Within r2SCAN, LiRbKAs (F-43m) is found to have a volume of 33 Å³ per atom.
Within PET-OMAD-S (machine-learned potential), InY4Zn2Al (R-3m) is found to have a bulk modulus of 60 GPa.
indium (I4/mmm) (-2% uniaxial strain along [001]) was studied in PBEsol (remark: doubtful: the k-mesh, or the interpolation on it, may be too coarse), where its energy relative to the unstrained cell equals 1.855 meV/atom and its uniaxial stress, positive in tension equals -0.481 GPa.
Within HSE06, Sr2RuGa (R3m) (at 1.5 GPa) is found to have a lowest optical phonon at the zone centre (negative if imaginary) of 74.70 cm⁻¹.
Within PET-OMAD-S (machine-learned potential), Ge3Si5 (R3m) is found to have a volume of 21 Å³ per atom.
Ta2AgPdAl2 (C2/m) was studied in HSE06, where its density of states within about 0.2 eV of the Fermi level equals 0.457 states/eV per atom.
monoclinic hafnia (P21/c) (+1.12% shear strain between [001] and [010]) was studied in r2SCAN, where its mean distance to the nearest neighbour equals 2.073 Å, its shortest distance from O to its first shell of neighbours equals 2.039 Å and its longest distance from O to its first shell of neighbours equals 2.254 Å.
Zn3InAlS6 (R3m) was studied in r²SCAN+D3(BJ), where its calculated band gap equals 0.2 eV.
SnCl3 (C2/m) (at 6 GPa) was studied in r²SCAN+D3(BJ) (remark: doubtful: the cells may differ in a second way, such as a distortion that only some of them made, so their differences needn't come from the stated change), where its calculated smallest direct gap equals 2.156 eV.
AlNbPt2 (P4/mmm) was studied in LAK, where its density of states within about 0.2 eV of the Fermi level equals 0.616 states/eV per atom and its mean Fermi velocity equals 4.342 10⁵ m/s.
Within HSE06, ZrMo2B2 (I4/mmm) is found to have a calculated band gap of 0.0 eV.
InGa3P4 (P3m1) (-2.4% biaxial strain in the (10-10) plane) was studied in r2SCAN, where its volume equals 21 Å³ per atom.
KCN (Pnma) was studied in TASK, where its calculated band gap equals 7.1 eV.
Within LDA, half-Heusler ZrNiGe (+3% biaxial strain in the (001) plane) is found to have an energy relative to the unstrained cell of 26.10 meV/atom and a mean in-plane stress, positive in tension of 8.545 GPa.
Within PET-MAD-S 1.6 (machine-learned potential), ScInN2 (R-3m) is found to have a lowest optical phonon at the zone centre (negative if imaginary) of 155.7 cm⁻¹, a mean lattice thermal conductivity at 300 K of 15.51 W/(m K), a lattice thermal conductivity across the c axis at 300 K of 16.87 W/(m K), a lattice thermal conductivity along the c axis at 300 K of 12.78 W/(m K) and a mean lattice thermal conductivity at 300 K with a single isotope of each element of 15.52 W/(m K).
Within PBEsol, BaCaAs2 (P-6m2) (remark: without LO-TO splitting) is found to have a top optical phonon of 222 cm⁻¹.
Au3Ag2In (P-6m2) was studied in MS-PBEl, where its energy of formation equals 0.0 eV per atom.
TiTa3Nb4 (P4/mmm) was studied in PBEsol, where its lowest optical phonon at the zone centre (negative if imaginary) equals 87.69 cm⁻¹, its resistivity from phonons at 300 K (in the basal plane) equals 30.52 μΩ cm, its resistivity from phonons at 300 K (along c) equals 28.69 μΩ cm, its electron-phonon coupling constant λ equals 1.543 and its electrons' mean free path at 300 K equals 1.681 nm.
InAl6Sb3As4 (C2/m) (at 2 GPa) was studied in MACE-MPA-0 (machine-learned potential), where its lowest optical phonon at the zone centre (negative if imaginary) equals 47.72 cm⁻¹.
Within HSE06, YRh2Sn (I4/mmm) is found to have an elastic Debye temperature of 329.0 K.
Ba3TaN3 (Cmcm) was studied in LDA, where its mean electron mass equals 0.36 electron masses.
K2ThCl4IBr (Cm) was studied in HSE06, where its energy of formation equals -2.1 eV per atom.
Within LDA, hafnium disulfide (R-3m) (remark: without LO-TO splitting) is found to have a top optical phonon of 333 cm⁻¹. In the lab, HfS2 (1T, P-3m1) shows a highest zone-centre phonon of 340.2 cm⁻¹ (300 K, Raman scattering).
Within r2SCAN, Ta2Se3 (P21/m) (+2.4% biaxial strain in the (100) plane, other dimensions held) (remark: without LO-TO splitting) is found to have a top optical phonon of 270 cm⁻¹.
Within PBEsol, rutile tin dioxide is found to have a shear modulus (Hill average) of 87.08 GPa, a Young's modulus (Hill average) of 226.7 GPa, an elastic constant C11 of 227.9 GPa, an elastic constant C12 of 161.6 GPa, an elastic constant C13 of 142.6 GPa and an elastic constant C33 of 402.0 GPa. Measurements on it find a shear modulus of 101.7 GPa, a Young's modulus of 263 GPa (298 K), a C11 of 261.7 GPa (cassiterite (rutile structure), 298 K), a C12 of 177.2 GPa (single crystal), a C13 of 155.5 GPa (single crystal) and a C33 of 449.6 GPa (single crystal).
Within PBEsol, MgZnHg4S5Se (Cm) is found to have an energy of formation of -0.5 eV per atom.
Rh2Zn4GeSi (P-6m2) was studied in r2SCAN, where its volume equals 15 Å³ per atom.
Within PBEsol, ZrRuTe (F-43m) (remark: doubtful) is found to have a static permittivity of 27.
Within PBEsol, MgHgC4N4S4 (I-4) is found to have a lowest optical phonon at the zone centre (negative if imaginary) of 35.10 cm⁻¹.
PbSiS2Se2 (C2) was studied in HSE06, where its calculated band gap equals 1.3 eV.
Within HLE17, Sr4O3F2 (C2/m) is found to have a calculated band gap of 4.7 eV.
TiAg2 (P6/mmm) was studied in rSCAN, where its density of states within about 0.2 eV of the Fermi level equals 0.807 states/eV per atom and its mean Fermi velocity equals 3.983 10⁵ m/s.